Relaxed structures from a DFT study of Hf on Ca's site in CaF2 (Fm-3m)

They can include metastable forms and reference structures, such as a clean host or a free molecule. Learned potentials proposed many of the starting structures, and made any amorphous part.

A periodic cell (Ca19F40Hf), relaxed in DD-RSH-CAM:
60
Lattice="-2.7192 5.4383 8.1575 8.1575 5.4383 2.7192 -8.1575 5.4383 -2.7192" pbc="T T T"
Hf -8.053 5.553 -2.602
F -4.155 4.06 -1.358
F -5.63 7.951 -0.181
Ca -2.835 8.111 -0.08
Ca -2.79 2.753 0.021
Ca -5.451 5.61 0.005
F 1.251 9.591 1.237
F -1.195 9.687 1.178
F -4.107 4.08 1.342
F 1.268 4.233 1.284
F -1.349 6.855 1.338
F -1.384 4.046 1.378
F -4.004 6.737 1.447
F 1.394 6.863 1.351
F -3.967 9.527 1.369
F -6.898 6.716 1.511
Ca -5.444 8.122 2.622
Ca 0.187 2.721 2.73
Ca -2.697 5.397 2.732
Ca 2.726 5.36 2.705
Ca 0.016 8.133 2.706
Ca -2.747 10.893 2.718
F 6.837 6.701 3.943
F 1.352 6.799 4.048
F -4.109 9.488 4.043
F -1.401 9.487 3.996
F 1.33 9.503 4.009
F -4.132 12.208 4.043
F -1.402 12.223 4.01
F -4.076 6.781 4.142
F -1.351 6.797 4.097
F 4.081 6.794 4.074
F -6.878 9.477 4.066
F -1.348 4.062 4.159
F 1.351 4.158 4.152
F -9.715 9.688 4.23
Ca 0 5.452 5.43
Ca -2.737 8.157 5.396
Ca 2.672 8.163 5.408
Ca -5.468 10.814 5.382
Ca -2.778 13.55 5.393
Ca -0.04 10.832 5.451
F 4.081 9.494 6.727
F -6.679 12.139 6.693
F -4.061 12.111 6.746
F 1.283 6.787 6.767
F -4.136 9.388 6.767
F -1.41 9.48 6.755
F 1.33 9.49 6.767
F 1.36 12.208 6.832
F -1.362 12.284 6.767
F -3.923 6.568 6.931
F -1.482 6.705 6.861
Ca 2.712 10.816 8.114
Ca -2.762 10.887 8.125
Ca 0.037 13.547 8.161
Ca -0.024 8.151 8.331
F 3.933 9.316 9.371
F 1.357 9.594 9.453
F 1.436 12.245 9.518

A periodic cell (Ca19F40Hf, charge -1, net moment 1 μB), relaxed in DD-RSH-CAM with forces of up to 0.11 eV/Å left:
60
Lattice="-2.7192 5.4383 8.1575 8.1575 5.4383 2.7192 -8.1575 5.4383 -2.7192" pbc="T T T"
Hf -8.029 5.577 -2.581
F -4.103 4.056 -1.363
F -5.833 7.757 -0.379
Ca -2.755 2.719 0.01
Ca -5.48 5.538 -0.035
Ca -2.757 8.148 -0.044
F 1.271 4.245 1.286
F -1.367 6.823 1.329
F 1.364 6.829 1.349
F 1.321 9.45 1.324
F -1.297 9.59 1.289
F -4.107 4.069 1.356
F -1.401 4.078 1.358
F -4.038 6.758 1.406
F 4.099 6.792 1.382
F -4.045 9.506 1.358
F -6.883 6.713 1.554
Ca 0.1 2.67 2.689
Ca -2.72 5.41 2.715
Ca 2.691 5.38 2.7
Ca -5.46 8.118 2.66
Ca -0.003 8.159 2.696
Ca -2.727 10.877 2.707
F -1.377 6.784 4.034
F 6.686 6.77 4.042
F -1.362 4.062 4.105
F 1.336 4.111 4.119
F -4.089 6.78 4.109
F 1.326 6.787 4.056
F 4.023 6.78 4.08
F -6.825 9.479 4.06
F -4.095 9.491 4.05
F -1.397 9.486 4.05
F 1.334 9.485 4.067
F -9.583 9.58 4.147
F -4.105 12.224 4.059
F -1.403 12.219 4.07
Ca -0.017 5.435 5.436
Ca -2.738 8.137 5.431
Ca 2.679 8.148 5.42
Ca -5.446 10.835 5.389
Ca -2.729 13.598 5.436
Ca -0.034 10.829 5.465
F -1.413 6.76 6.695
F -6.615 12.164 6.716
F 1.332 6.774 6.761
F -4.117 9.476 6.77
F -1.397 9.499 6.77
F 1.343 9.488 6.802
F 4.069 9.501 6.778
F -4.025 12.206 6.758
F -1.347 12.256 6.786
F -4.022 6.724 6.866
F 1.36 12.209 6.87
Ca -2.752 10.889 8.127
Ca 2.724 10.853 8.17
Ca 0.003 13.589 8.169
Ca -0.047 8.109 8.27
F 4.057 9.475 9.486
F 1.378 9.551 9.488
